{"formula": "Ge₃SiO₈", "sg": "Immm, orthorhombic", "xc": "HSEsol", "formation energy [eV/atom]": -2.08}
{"formula": "Pd₅Mg₅Sb", "sg": "R3m, rhombohedral", "xc": "r²SCAN+rVV10", "formation energy [eV/atom]": -0.63}
{"formula": "Tc7C", "sg": "P21", "xc": "r²SCAN", "formation energy [eV/atom]": -0.04}
{"formula": "Nb3V2O6", "sg": "P63/mcm", "xc": "r²SCAN+U", "formation energy [eV/atom]": -2.31}
{"formula": "Zr₃Ni₂S₆", "sg": "P31m, trigonal", "xc": "r²SCAN+rVV10", "formation energy [eV/atom]": -1.52}
{"formula": "Zr3B3N", "sg": "R-3m", "xc": "r²SCAN", "formation energy [eV/atom]": -1.23}
{"formula": "TaZr₃C₄", "sg": "Cmmm, orthorhombic", "xc": "r²SCAN", "formation energy [eV/atom]": -0.96}
{"formula": "Ti₂PoO₆", "sg": "C2/c, monoclinic", "xc": "HSE", "formation energy [eV/atom]": -2.43}
{"formula": "TiPd3", "sg": "I4/mmm", "xc": "GGA-PBEsol", "formation energy [eV/atom]": -0.63, "lab value": "TiPd3 (P63/mmc): formation enthalpy -260 kJ/mol (powder, direct synthesis calorimetry)"}
{"formula": "TaAuO₃", "sg": "P2/m, monoclinic", "xc": "r²SCAN+rVV10", "formation energy [eV/atom]": -2.06}
{"formula": "spinel Sn₂GeN₄", "xc": "r²SCAN", "formation energy [eV/atom]": 0.11}
{"formula": "NaLiMgO₄", "sg": "Imma, orthorhombic", "xc": "r²SCANh", "formation energy [eV/atom]": -1.33}